Computed values

formula	space group	system	experiment	theory	result
InAlPAs	P-4m2	C atom occupying a P lattice site (C_P), site fraction 1/8	-	r2SCAN+rVV10	calculated largest energy gap near the Fermi level 1.493 eV; calculated energy gap between occupied and unoccupied states 0.000 eV
TiVMoCo	F-43m	(110) surface plane, thickness t = 4.2 Å	-	DFT-LDA	electronic density of states near the Fermi level (within about 0.2 eV) 1.015 states/eV per atom
Sn₃Ge₄	C2/m	-	-	DFT (r2SCAN)	average distance d_avg from Sn to the 4 nearest atoms 2.662 Å
CrB-type ScSi	-	-	a = 3.988, b = 9.882, c = 3.659 Å (powder, experimental cell quoted from ICSD 42946, on the paper's own axes)	DFT (r2SCAN)	lattice constant a 3.998 Å; lattice parameter b 9.903 Å; cell length c 3.664 Å